CaZrB2O6 (C2/m, monoclinic) | HSE | calculated bandgap energy: 5.72 eV
RhCuH3 (P3m1) | r²SCAN | calculated bandgap energy: 0.00 eV
KTlTe2 (P63/mmc, hexagonal) | HSE | calculated bandgap energy: 1.39 eV
Li2CN2 (I4/mmm, tetragonal) | r²SCAN+D4 | calculated bandgap energy: 4.08 eV
InSbSe3 (R3m) | HSE | calculated bandgap energy: 0.93 eV; vs measured: InSbSe3 (α, orthorhombic): band gap = 1.1 eV
KLaSiSe4 (P21, monoclinic) | HSE | calculated bandgap energy: 2.99 eV
NO3Br (P21/m, monoclinic) | r²SCAN+D4 | calculated bandgap energy: 2.88 eV
Rb2I6BrCl (P1) | r²SCAN+rVV10 | calculated bandgap energy: 1.98 eV
beta-AgAlO2 | HSE | calculated bandgap energy: 2.39 eV; vs measured: band gap = 2.95 eV (orthorhombic β)
ZrS3 (P21/m, monoclinic) | HSE | calculated bandgap energy: 1.98 eV; vs measured: optical gap = 2.17 eV (monoclinic, single crystal, optical transmission)
NiCuGa (P4mm, tetragonal) | r²SCAN | calculated bandgap energy: 0.00 eV
ordered BaZr0.5Ti0.5S3 (P21, monoclinic), no spin | r²SCAN+rVV10 | calculated bandgap energy: 1.00 eV
YAgCr2O8 (I-4, tetragonal) | r²SCAN | calculated bandgap energy: 1.44 eV
LiAlTe2 (Pna21, orthorhombic) | HSE | calculated bandgap energy: 3.14 eV
Li2TeCl6 (P-31m) | HSE | calculated bandgap energy: 3.30 eV
Ba2CdWO6 (I4/m, tetragonal) | HSE | calculated bandgap energy: 4.70 eV
ZrCl3 (C2/m, monoclinic) | HSE06+D3 | calculated bandgap energy: 1.14 eV
BaHgF4 (R-3m) | HSE | calculated bandgap energy: 4.20 eV
LiTlO2 (I41/amd, tetragonal) | HSE | calculated bandgap energy: 1.25 eV
kyawthuite (BiSbO4) (C2/c) | HSE | calculated bandgap energy: 4.29 eV
Y2CI2 (P-3m1, trigonal) | HSE06+D3 | calculated bandgap energy: 1.01 eV
InAlSeS2 (Cmc21) | GW (G0W0 from r²SCAN) | calculated bandgap energy: 2.91 eV
BiSI (P3m1, trigonal) | HSE | calculated bandgap energy: 2.46 eV; vs measured: BiSI (Pnma): band gap = 1.59 eV
H6Si5O2F4 (P1, triclinic) | HSE | calculated bandgap energy: 4.88 eV